DFT results

Experiment gives Mg2Ge (Fm-3m) a band gap of 0.74 eV (extrapolated to 0 K). Calculations on antifluorite Mg2Ge in Fm-3m with HSE yield a calculated bandgap energy of 0.51 eV.